DFT results

| crystal | space group | system | lab value | method | remark | result |
|---|---|---|---|---|---|---|
| TiIr$_2$In | P4/mmm, #123 | - | - | TPSS | - | formation energy per atom -0.49 eV/atom |
| KSbTe$_2$ | C2/c, #15 | - | - | DFT-PBEsol | - | minimum optical phonon frequency ω$_{min}$ at the Γ point (imaginary modes negative) 27.32 cm⁻¹ |
| CsNa$_5$H$_4$F$_2$ | Cmmm, #65 | - | - | SevenNet-l3i5 (machine-learned potential) | doubtful: the cell and its end members may not have kept one structure | mixing energy relative to Cs$_3$H$_2$F and Na$_3$H$_2$F in the I4/mmm structure 126.4 meV/atom |
| InAlN$_2$ | R-3m, #166 | +2.4% (0001) biaxial strain | - | DFT-PBEsol | - | minimum optical phonon frequency ω$_{min}$ at the Γ point (imaginary modes negative) 175.7 cm⁻¹ |
| CoPtSi$_4$ | P4/mmm, #123 | external pressure of 3 GPa | - | DFT-r2SCAN | - | a-axis lattice constant 3.791 Å; unit cell dimension c 5.785 Å; volumetric mass density 7.316 g/cm^3; mean nearest-neighbour (NN) spacing 2.330 Å; smallest first-neighbour distance of platinum 2.472 Å; first-shell Pt bond distance (max.) 2.472 Å |
| delafossite ScCuO$_2$ | R-3m, #166 | +0.5% (11-20) biaxial strain | unstrained ScCuO2 (3-layer polytype, R-3m): optical gap 3.88 eV (powder, UV-vis absorption spectra) | r²SCAN0 | - | calculated min. direct gap 4.707 eV; E$_{strain}$ 0.703 meV/atom; mean in-plane normal stress in the tension-positive convention 1.780 GPa |
| MnP-type nickel monosilicide | - | (001) in-plane biaxial strain of +4.5%, no out-of-plane cell relaxation | - | PET-OMat-S (machine-learned potential) | - | E$_{strain}$ 51.53 meV/atom; mean in-plane normal stress in the tension-positive convention 13.53 GPa |
| BaSrGa | F-43m | - | - | AM05 | - | DOS within ~0.2 eV of E$_F$ 1.187 states/eV per atom; mean Fermi speed 2.642 10⁵ m/s |
| MgRu$_2$Al$_3$ | P4/mmm, #123 | - | - | HSEsol | - | DOS within ~0.2 eV of E$_F$ 0.190 states/eV per atom |
| ZrTi$_5$N$_6$ | P4/mmm, #123 | - | - | DFT-r2SCAN | - | DOS within ~0.4 eV of E$_F$ 0.402 states/eV per atom |
| Sr2OBrI | C2/m | - | - | DFT-r2SCAN | without LO-TO splitting | highest Γ-point phonon frequency 459 cm⁻¹ |
| CsSnCl$_2$Br | Cm, #8 | - | - | PET-MAD-S 1.6 (machine-learned potential) | - | minimum optical phonon frequency ω$_{min}$ at the Γ point (imaginary modes negative) 13.02 cm⁻¹ |
| monoclinic Ga2SeTeS | No. 9 | - | - | DD-r²SCANH | - | calculated band gap 2.06 eV |
| Ga$_4$TeS$_3$ | P3m1, #156 | -0.75% (0001) biaxial strain | - | HSE06+D3(BJ) | - | calculated band gap 0.79 eV |
| AgTi$_4$SnC$_2$ | P-6m2, #187 | - | - | DFT-r2SCAN | - | formation energy per atom -0.69 eV/atom |
| molybdenum (Mo) | Fddd, #70 | - | - | PBEsol+DMFT | - | largest paramagnetic-state d-shell local moment at long times 0.055 Bohr magnetons; instantaneous d-shell moment (maximum over sites) 1.756 Bohr magnetons; ratio of the quasiparticle effective mass to the band mass 1.106 |
| K$_2$LiAs | R3m, #160 | - | - | PET-MAD-S 1.6 (machine-learned potential) | - | mean atomic volume 29.8 Å³ per atom |
| Mg$_2$Si$_2$P$_3$As | C2, #5 | - | - | r²SCAN+D4 | - | minimum optical phonon frequency ω$_{min}$ at the Γ point (imaginary modes negative) 112.6 cm⁻¹; ⟨ε$_∞$⟩ 7.957; static refractive index n(0) averaged over directions 2.821 |
| In$_4$Se$_3$S | R3m, #160 | uniaxial strain ∥ [11-20]: +0.5% | - | r²SCAN+D3(BJ)-ATM | - | calculated min. direct gap 0.889 eV |
| LaY$_2$Cd | P4/mmm, #123 | - | - | DFT-PBEsol | - | DOS within ~0.2 eV of E$_F$ 1.378 states/eV per atom; mean Fermi speed 2.511 10⁵ m/s; shear modulus (VRH average) 21.12 GPa; Young's modulus (Voigt–Reuss–Hill average) 53.70 GPa; elastic stiffness coefficient c$_{11}$ 70.13 GPa; elastic stiffness coefficient c$_{12}$ 20.16 GPa |
| AgMgInS$_3$ | Cm, #8 | - | - | PET-OMat-S (machine-learned potential) | - | K$_0$ 51 GPa |
| Hf$_2$ZrSeTe$_5$ | P3m1, #156 | external pressure of 6 GPa | - | rVV10 | - | minimum optical phonon frequency ω$_{min}$ at the Γ point (imaginary modes negative) 29.95 cm⁻¹ |
| WRu4Al3 | I4/mmm | -2.25% uniaxial strain along [100], other dimensions held | - | DFT-r2SCAN | - | minimum optical phonon frequency ω$_{min}$ at the Γ point (imaginary modes negative) 144.3 cm⁻¹ |
| IrSnSe$_4$ | C2/m, #12 | - | - | r²SCAN+D3(BJ) | - | minimum optical phonon frequency ω$_{min}$ at the Γ point (imaginary modes negative) 64.74 cm⁻¹ |
| Mg$_2$SiTe$_4$ | I-42m, #121 | - | - | r²SCAN+D4 | - | mean atomic volume 34.1 Å³ per atom |
| TiTa$_2$Nb$_3$N$_6$ | P3m1, #156 | - | - | r²SCAN+D3(BJ) | - | formation energy per atom -1.44 eV/atom |
| VCuSe2 | P63mc | - | - | DFT-PBEsol | without LO-TO splitting | highest Γ-point phonon frequency 354 cm⁻¹ |
| InGa2Sb3 | I-4m2 | - | - | evGW@r²SCAN | - | calculated min. direct gap 0.662 eV |
| SrCd3O4 | Pm-3m | - | - | vdW-DF-C09 | - | formation energy per atom -1.70 eV/atom |
| TiNb2RuN4 | P-3m1 | - | - | DFT-r2SCAN | - | formation energy per atom -0.92 eV/atom |
| YRhC$_2$ | Amm2, #38 | uniaxial strain ∥ [010]: -2% | - | PET-MAD-S 1.6 (machine-learned potential) | - | minimum optical phonon frequency ω$_{min}$ at the Γ point (imaginary modes negative) 168.3 cm⁻¹ |
| Sr$_2$CuInO$_3$S | P4/nmm, #129 | - | - | HISS+SOC | - | mean atomic volume 16.1 Å³ per atom |